First-principles data

When AlCuIr in F-43m is calculated with LDA, the ΔE_f is 0.05 eV/atom. We ran GGA-PBE on BaFe2HfO6 in P4/mmm (on the lattice of BaAl2HfO6) and found that its magnetic moment per atom is 0.42 μ_B/atom. When a 2D slab of tungsten disulfide (biaxially strained in plane by -1%) is calculated with GFN1-xTB (tight binding), the computed energy band gap is 2.34 eV. We ran r²SCAN on NbSi4W in I41/amd and found that its mass density is 7.704 g cm⁻³, its avg. NN distance r_NN is 2.649 Å, its a-axis length is 4.586 Å, its cell parameter along the c axis is 15.95 Å and its mean distance between the niobium site and the 10 closest atoms is 2.651 Å. When In3PAs2 in Pmm2 (-2% biaxial strain in the (001) plane) is calculated with MACE-MPA-0 (machine-learned potential), the energy difference ΔE with respect to the unstrained lattice is 4.624 meV atom⁻¹ and the average in-plane normal stress (+ tensile, − compressive) is -1.310 GPa. We ran PBE+U on NaGdVO4 in Pbcm and found that its ΔE_f is -2.92 eV/atom. When Cd3Mg3S8Zn2 in Pm is calculated with LDA, the ΔE_f is -1.04 eV/atom. When Ba2O6TaTi in P4/mmm is calculated with GGA-PBE, the volume per atom is 13.5 A^3/atom. We ran GGA-PBE on trigonal Cr2K3NaO8 and found that its static relative permittivity is 10.8. We ran GGA-PBE on cubic potassium tantalate (under uniaxial strain of -1.5% in the [111] direction) (remark: doubtful) and found that its direction-averaged hole mass m_h (harmonic mean) is 1.515 m_0. We ran LDA on MoNi in P4/mmm and found that its ΔE_f is -0.01 eV/atom. We ran GGA-PBEsol on MnNiPb2Y2 in P-4m2 and found that its ΔE_f is -0.29 eV/atom. We ran GGA-PBEsol on h-scandium nitride in P63/mmc (remark: without LO-TO splitting) and found that its top zone-centre optical mode is 503 cm^-1. Experimentally, ScN (Fm-3m) has a highest zone-centre phonon of 340.7 cm⁻¹ (film, spectroscopic ellipsometry). When GeO7SiY2 in Cm is calculated with BLYP+U (remark: doubtful), the direction-averaged hole mass m_h (harmonic mean) is 2.875 m_0. We ran rVV10 on Ge7O8Sn in Cm and found that its frequency of the lowest Γ-point optical mode (negative values denote imaginary frequencies) is 33.19 cm^-1. We ran PBE+D3(BJ) on MoS2Se2Ta in P3m1 (-3% biaxial strain parallel to (0001)) and found that its computed energy band gap is 0.00 eV. We ran PET-OMat-S (machine-learned potential) on Al2As2GaSb in P3m1 and found that its ΔE_f is -0.29 eV/atom. When Na2PF in P-6m2 (at 5 GPa) is calculated with PET-OMat-S (machine-learned potential), the volume per atom is 17.4 A^3/atom. We ran WC on CaLiSb in P4/nmm (+2% biaxial strain parallel to (001)) (remark: without LO-TO splitting) and found that its top zone-centre optical mode is 391 cm^-1. When HfSi2V in Pmmm is calculated with PET-MAD-S 1.6 (machine-learned potential) (remark: without LO-TO splitting), the top zone-centre optical mode is 396 cm^-1. When GaInSe2 in P-3m1 is calculated with PET-OMat-S+D3(BJ) (machine-learned potential), the ΔE_f is -0.50 eV/atom. When cubic lithium iodide is calculated with PW91, the computed direct band gap is 4.299 eV. In experiments on it, the optical gap is 5.94 eV (lowest exciton peak). When As3In4P in P3m1 is calculated with GFN1-xTB (tight binding), the frequency of the lowest Γ-point optical mode (negative values denote imaginary frequencies) is 18.03 cm^-1. We ran PET-OMat-S (machine-learned potential) on Al2AsSb in R3m (remark: without LO-TO splitting) and found that its top zone-centre optical mode is 349 cm^-1.